{"formula": "Ba2ZrPdO6", "sg": "Fm-3m", "case": "Ti substituting for Zr, 1 in 4", "xc": "HSE06", "theoretical widest gap near the Fermi level [eV]": 2.056, "theoretical gap between filled and empty levels [eV]": 2.056}
{"formula": "Bi2Se3", "sg": "No. 2", "case": "neutral Cu interstitial (Cu_{i}), 30-atom cell", "xc": "HSE06", "theoretical widest gap near the Fermi level [eV]": 1.382, "theoretical gap between filled and empty levels [eV]": 0.000, "measured": "undoped Bi2Se3 (tetradymite, R-3m): band gap = 0.27 eV (298 K)"}
{"formula": "CuSr2O2At", "sg": "No. 166", "case": "Cd-on-Cu substitution (Cd_{Cu}), 1 in 4", "xc": "GGA-PBEsol", "theoretical widest gap near the Fermi level [eV]": 1.312, "theoretical gap between filled and empty levels [eV]": 0.000}
{"formula": "Bi4ScSbTe9", "sg": "No. 8", "case": "Pb-on-Bi substitution (Pb_{Bi}) (site 3 of 4), 1 in 12", "xc": "rVV10", "theoretical widest gap near the Fermi level [eV]": 0.605, "theoretical gap between filled and empty levels [eV]": 0.000}
{"formula": "In2MgGeO6", "sg": "No. 146", "case": "neutral Mg vacancy defect (Vac_{Mg}), 40-atom cell", "xc": "CAM-B3LYP", "theoretical widest gap near the Fermi level [eV]": 2.833, "theoretical gap between filled and empty levels [eV]": 2.032, "net spin moment of the cell [μB]": 2, "largest spin moment on one atom [μB]": 0.490}
{"formula": "Ga2S2Te", "sg": "No. 109", "case": "Fe-on-Ga substitution (Fe_{Ga}), 1 in 16", "xc": "HSE06", "theoretical widest gap near the Fermi level [eV]": 1.797, "theoretical gap between filled and empty levels [eV]": 1.797, "net spin moment of the cell [μB]": 5, "largest spin moment on one atom [μB]": 3.847}
{"formula": "ordered Ge3.5Si3.5C", "sg": "No. 1", "xc": "HSE06", "theoretical widest gap near the Fermi level [eV]": 0.224, "theoretical gap between filled and empty levels [eV]": 0.224}
{"formula": "MgSiO3 post-perovskite", "sg": "Cmcm", "xc": "DD-r2SCANH", "theoretical widest gap near the Fermi level [eV]": 9.063, "theoretical gap between filled and empty levels [eV]": 9.063, "measured": "MgSiO3 (enstatite, Pbca): band gap = 8.8 eV (300 K, normal-incidence specular reflectance)"}
{"formula": "brownmillerite Al2Ca2O5", "case": "Y-on-Ca substitution (Y_{Ca}), 1 in 8", "xc": "HSE06", "theoretical widest gap near the Fermi level [eV]": 3.403, "theoretical gap between filled and empty levels [eV]": 1.330, "net spin moment of the cell [μB]": 1}
{"formula": "ZnCd5S2Se4", "sg": "No. 157", "case": "neutral antisite S on the Cd sublattice (S_{Cd}) (next to 1 S and 3 Se), 36-atom cell", "xc": "GW (G0W0 from r2SCAN)", "theoretical widest gap near the Fermi level [eV]": 1.067, "theoretical gap between filled and empty levels [eV]": 1.067}
{"formula": "K2CaSnO4", "sg": "P2/m", "case": "F substituting for O (next to 1 Ca and 2 Sn), 1 in 16", "xc": "BLYP", "theoretical widest gap near the Fermi level [eV]": 1.818, "theoretical gap between filled and empty levels [eV]": 0.000}
{"formula": "BaH2O7Cl2", "sg": "No. 15", "case": "P-on-O substitution (P_{O}) (site 4 of 4), 1 in 14", "xc": "GGA-PBEsol", "remark": "doubtful", "theoretical widest gap near the Fermi level [eV]": 1.957}
{"formula": "Ag2CdSnS2Se2", "sg": "Fmm2", "case": "O substituting for S, 1 in 8", "xc": "HISS", "theoretical widest gap near the Fermi level [eV]": 1.268, "theoretical gap between filled and empty levels [eV]": 1.268}
{"formula": "In7P3As4", "sg": "No. 146", "case": "Si-on-P substitution (Si_{P}), 1 in 6", "xc": "HSE06", "theoretical widest gap near the Fermi level [eV]": 0.617, "theoretical gap between filled and empty levels [eV]": 0.000}
{"formula": "MnO2", "sg": "Fd-3m", "xc": "r2SCANh", "remark": "not the ground state", "theoretical widest gap near the Fermi level [eV]": 2.689, "theoretical gap between filled and empty levels [eV]": 2.689, "largest spin moment on one atom [μB]": 2.780, "measured": "MnO2 (P42/mnm): ordered moment = 2.34 μB (for Mn); MnO2 (β, P42/mnm): band gap = 0.26 eV"}
{"formula": "zinc-blende BP", "sg": "F-43m", "case": "Pt substituting for B, 1 in 27", "xc": "HSE06", "remark": "doubtful", "theoretical widest gap near the Fermi level [eV]": 0.440, "net spin moment of the cell [μB]": 0.250, "largest spin moment on one atom [μB]": 0.068, "measured": "undoped BP (F-43m): band gap = 2.0 eV (298 K)"}
{"formula": "Zn3Cd3SSe5", "sg": "No. 156", "case": "neutral Se vacancy defect (Vac_{Se}) (site 3 of 5), 36-atom cell", "xc": "r²SCAN", "remark": "doubtful", "theoretical widest gap near the Fermi level [eV]": 1.301}
{"formula": "In2Ba2O5", "sg": "No. 25", "case": "neutral O vacancy defect (Vac_{O}) (site 4 of 4), 36-atom cell", "xc": "GGA-PBEsol", "theoretical widest gap near the Fermi level [eV]": 1.465, "theoretical gap between filled and empty levels [eV]": 1.465, "measured": "In2Ba2O5 (Ima2): optical gap = 2.94 eV (at an unstated temperature, by diffuse reflectance spectroscopy, on a polycrystal)"}
{"formula": "ordered Cs0.5Rb0.5Li2Sb", "sg": "No. 25", "case": "neutral Rb self-interstitial (Rb_{i}), 32-atom cell", "xc": "HISS", "remark": "doubtful: the k-mesh, or the interpolation on it, may be too coarse", "theoretical widest gap near the Fermi level [eV]": 1.214, "net spin moment of the cell [μB]": 1, "largest spin moment on one atom [μB]": 0.032}
{"formula": "thortveitite-type Sc2Ge2O7", "sg": "C2/m", "case": "Si substituting for Ge, 1 in 6", "xc": "GW (G0W0 from r2SCAN)", "theoretical widest gap near the Fermi level [eV]": 7.222, "theoretical gap between filled and empty levels [eV]": 7.222}
{"formula": "CaSnO3", "sg": "R-3", "case": "Cu substituting for Ca, 1 in 8", "xc": "r2SCAN+rVV10", "remark": "doubtful: the run may have ended in a false, metastable or unconverged electronic or spin state", "theoretical widest gap near the Fermi level [eV]": 2.153, "theoretical gap between filled and empty levels [eV]": 0.000, "measured": "undoped CaSnO3 (R-3): band gap = 4.4 eV (powder, optical absorption)"}
{"formula": "Ca2SrO3", "sg": "No. 164", "xc": "LDA (VWN)", "theoretical widest gap near the Fermi level [eV]": 3.280, "theoretical gap between filled and empty levels [eV]": 3.280}
{"formula": "Hf8AgAu7In8", "sg": "Fmm2", "case": "close pair", "xc": "PBE0", "theoretical widest gap near the Fermi level [eV]": 1.144, "theoretical gap between filled and empty levels [eV]": 1.144}
{"formula": "Zn2Ca2As3", "sg": "No. 2", "xc": "HSE06", "theoretical widest gap near the Fermi level [eV]": 0.825, "theoretical gap between filled and empty levels [eV]": 0.825}
{"formula": "Pb3O4", "sg": "No. 55", "xc": "DSH", "theoretical widest gap near the Fermi level [eV]": 2.547, "theoretical gap between filled and empty levels [eV]": 2.547, "measured": "Pb3O4 (P42/mbc): band gap = 2.1 eV (n-type)"}
{"formula": "BSiPN4", "sg": "No. 146", "case": "neutral N vacancy defect (Vac_{N}) (3-fold site), 56-atom cell", "xc": "HSE06", "theoretical widest gap near the Fermi level [eV]": 1.849, "theoretical gap between filled and empty levels [eV]": 1.849, "net spin moment of the cell [μB]": 1, "largest spin moment on one atom [μB]": 0.115}
{"formula": "2H-MoS2", "sg": "P63/mmc", "case": "Si substituting for S, 1 in 16", "xc": "HSE06+D3(BJ)", "theoretical widest gap near the Fermi level [eV]": 0.393, "theoretical gap between filled and empty levels [eV]": 0.393}
{"formula": "FeNaO2", "sg": "No. 7", "case": "Mn-on-Fe substitution (Mn_{Fe}), 1 in 8", "xc": "HSE06", "theoretical widest gap near the Fermi level [eV]": 2.638, "theoretical gap between filled and empty levels [eV]": 2.638, "net spin moment of the cell [μB]": 1, "largest spin moment on one atom [μB]": 3.895}
{"formula": "monoclinic TaLaO4", "case": "Cd-on-La substitution (Cd_{La}), 1 in 4", "xc": "HISS", "theoretical widest gap near the Fermi level [eV]": 3.190, "theoretical gap between filled and empty levels [eV]": 2.645, "net spin moment of the cell [μB]": 1, "largest spin moment on one atom [μB]": 0.664}
{"formula": "NaLaSe2", "sg": "R-3m", "case": "neutral Se vacancy, 52-atom cell", "xc": "r²SCAN", "remark": "doubtful: the moment doesn't fit the electron count, so bands are partly filled on this k-mesh", "theoretical widest gap near the Fermi level [eV]": 1.654, "theoretical gap between filled and empty levels [eV]": 0.000}
{"formula": "MgBa2P2", "sg": "No. 72", "case": "neutral Mg vacancy defect (Vac_{Mg}), 30-atom cell", "xc": "GGA-PBEsol", "theoretical widest gap near the Fermi level [eV]": 0.707, "theoretical gap between filled and empty levels [eV]": 0.000}
{"formula": "Rb2TeO4", "sg": "No. 139", "case": "F-on-O substitution (F_{O}) (next to 2 Te), 1 in 20", "xc": "HSE06", "remark": "doubtful: the cell isn't fully relaxed", "theoretical widest gap near the Fermi level [eV]": 2.520, "theoretical gap between filled and empty levels [eV]": 0.000}